TiAl2 (space group I41/amd) / EAM (force field) / volume: 17 Å^3/atom [observed: TiAl2 (Cmmm): volume 16.09 Å³/atom (diffraction)]
Ti3PtB4 (space group Pmmm) / PET-OMat-S (machine-learned potential) / lowest optical phonon frequency at Γ (imaginary shown as negative): 134.9 cm^-1
Lu2Zr2S7 (space group No. 227) / SevenNet-0 (machine-learned potential) / lowest optical phonon frequency at Γ (imaginary shown as negative): 27.88 cm^-1
VCd3 (space group No. 221), under uniaxial strain of -1.5% in the [110] direction / BEEF-vdW (remark: not the ground state) / net spin moment: 0.8 μB per atom
SnSiO4 (space group P312), -3% biaxial strain in the (0001) plane / CHGNet 0.3.0 (machine-learned potential) / ΔE vs. the undeformed cell: 7.348 meV/atom / avg. in-plane stress (+ = tension): -1.695 GPa
SrCuMnGe2 (space group No. 119), under uniaxial strain of +3% in the [001] direction / LDA / D(E) averaged from about 0.2 eV below to about 0.2 eV above EF: 0.613 states/eV per atom / spin polarization near the Fermi level: -4.09 % / largest local magnetic moment (spin contribution): 2.641 Bohr magnetons / MAE (positive for easy axis): -0.028 meV/atom / E_MCA/V (easy axis positive): -0.248 MJ/m³ / orbital moment of the most magnetic element: 0.018 Bohr magnetons
Al2PSb (space group I-42d) / HSE06 / calculated band gap: 1.8 eV
Ga2BP2As (space group No. 119) / MS2 (remark: doubtful: it includes the strain energy of another functional's geometry) / E_form: -0.2 eV atom⁻¹
TaRuCoAl (space group No. 47), in the TaRuCoCu lattice / HSE06 (remark: doubtful: a missing or small moment may come from starting with too little spin, or none) / D(E) averaged from about 0.2 eV below to about 0.2 eV above EF: 0.360 states/eV per atom / largest local magnetic moment (spin contribution): 0.118 Bohr magnetons
Ba2NiP2 (space group No. 139) / AM05 / net spin moment: 0.2 μB per atom
rhombohedral double perovskite Ba2BiSbO6, (0001)-plane biaxial strain: +0.5% / HSE06 / volume: 16 Å^3/atom [observed: unstrained Ba2BiSbO6 (R-3): volume 15.66 Å³/atom (diffraction)]
ScTi5Fe4Cu2 (space group I4/mmm) / PBEsol (remark: doubtful: the average over energy may be far from the value at the Fermi level itself, and can even change the other way) / D(E) averaged from about 0.4 eV below to about 0.4 eV above EF: 0.763 states/eV per atom
CsLiTeBr4Cl2 (space group C2) / r²SCAN / volume: 37 Å^3/atom
MgCd3Te4 (space group R3m) / r²SCAN / harmonic mean of the directional hole effective masses: 0.274 m_0
Hf2Nb2WC5 (space group No. 160) / MACE-MPA-0 (machine-learned potential) / Hill-averaged shear modulus GH: 184.3 GPa / Hill Young's modulus EH: 464.7 GPa / elastic tensor component C11: 549.2 GPa / elastic tensor component C12: 188.0 GPa / elastic tensor component C13: 221.4 GPa / elastic tensor component C33: 549.2 GPa
Nb2SiC (space group P63/mmc), on the lattice of Nb2AlC / r²SCAN+SOC / calculated band gap: 0.0 eV